1. Ti2SeS2 [Cc]: r2SCAN+rVV10 (remark: the magnetic order is undecided) total magnetic moment per atom 0.0 μB/atom
2. Mg3CrTi2N6 [P2/c], double counting: fixed, bands: r2scan, kelvin: 600: r2SCAN+DMFT at 600 K with a fixed double counting magnetic-ion PDOS normalized to the total DOS at the poorer DMFT gap edge (0 when the gap is absent or determined by a wide band) 0.00 %
3. Be5Te3Se2 [I-4m2]: r²SCAN total magnetic moment per atom 0.0 μB/atom
4. KNaMn4As2Te2 [Amm2]: r2SCAN+rVV10 total magnetic moment per atom 0.0 μB/atom
5. mullite-type Bi2Fe4O9 (010) surface: r²SCAN surface energy 0.8 J/m^2
6. Ni3Mo2N4 [P-1]: r²SCAN cell volume per atom 10 A^3/atom
7. Mn22PdB6 [Fm-3m]: r²SCAN modulus of rigidity 106 GPa, elastic modulus (E) 238 GPa
8. Ca3Bi2O (150) surface [Cmcm]: r2SCAN+rVV10 surface energy 0.6 J/m^2
9. Co6Ir [P-3m1]: r²SCAN E_form 0.0 eV atom⁻¹
10. θ-tantalum(III) nitride, treated as non-magnetic: r²SCAN incompressibility 361 GPa [measured: TaN (P-6m2): bulk modulus 369 GPa (powder, synchrotron XRD in a diamond anvil cell to 41 GPa)]
11. ZnMnO2 [I-42m]: r2SCAN+U, by a search for non-collinear orders total magnetization from a noncollinear calculation 0.65 μB per formula unit
12. Nb3In6Si [C2/m]: r²SCAN E_form -0.1 eV atom⁻¹
13. ordered Cs0.8Rb0.2Au [Cmcm]: HSE06 computed minimum vertical gap between the valence and conduction bands 0.39 eV, computed band-gap energy (incl. SOC) 0.34 eV
14. Mn3As [Pm-3n], double counting: fixed, bands: pbesol, kelvin: 600: PBEsol+DMFT at 600 K with a fixed double counting, paramagnetic E_g (DMFT, paramagnetic) 0.0 eV, long-lived local magnetic moment (DMFT) 3.13 μB, largest equal-time local moment along one axis in DMFT 3.39 μB
15. Ti8Co2CuC8 [I4/mmm], double counting: fixed, bands: pbesol, kelvin: 600: PBEsol+DMFT at 600 K with a fixed double counting magnetic-ion PDOS normalized to the total DOS at the poorer DMFT gap edge (0 when the gap is absent or determined by a wide band) 0.00 %
16. zinc-blende CuCl [F-43m]: SCAN E_form -0.5 eV atom⁻¹ [measured: formation enthalpy -136 kJ/mol (298.15 K)]